Q: What does DFT (PBE) give for InAg7O4 (space group C2/m) (at 20 GPa)?
A: The density ρ is 8.831 g/cc, the mean distance to the closest neighbouring atom is 2.065 Å and the relative volume change is -24.07 %.

Task: estimate the HSE06@PBE result for ordered Sn0.5Si0.5O2 (space group No. 47) (under 10 GPa).
Answer: calculated energy band gap 4.2 eV

Task: estimate the GFN1-xTB (tight binding) result for Al3 As1 P2 (space group No. 44).
Answer: G_H 35.37 GPa, Hill Young's modulus E_H 90.70 GPa, Poisson's ratio (Hill) 0.282, hardness (Vickers, empirical estimate) 5.341 GPa, aggregate compressional wave velocity V_P 6.436 km s⁻¹ and speed of sound (shear waves, polycrystal) 3.545 km s⁻¹

Task: estimate the AM05 result for Mo2 Ta1 (space group No. 69).
Answer: volume per atom 16 Å³/atom

Q: What does DFT (PBEsol) give for Na2 Nb1 O6 Ta1 (space group No. 146)?
A: The volume per atom is 12 Å³/atom.

Task: estimate the DFT (PBE) result for Al1 Sb1 (space group No. 63) (-1.5% [010] uniaxial strain).
Answer: volume per atom 24 Å³/atom
Measurements on unstrained Al1 Sb1 (F-43m) find a volume of 28.86 Å³/atom (diffraction).

Task: estimate the PBE0 result for Mo1 S1 Te1 (space group No. 160) ((0001) plane strained biaxially by +3%).
Answer: calculated energy band gap 1.3 eV

Task: estimate the DFT (PBE) result for a 2D sheet of Ge1 S1.
Answer: electron affinity χ 3.3 eV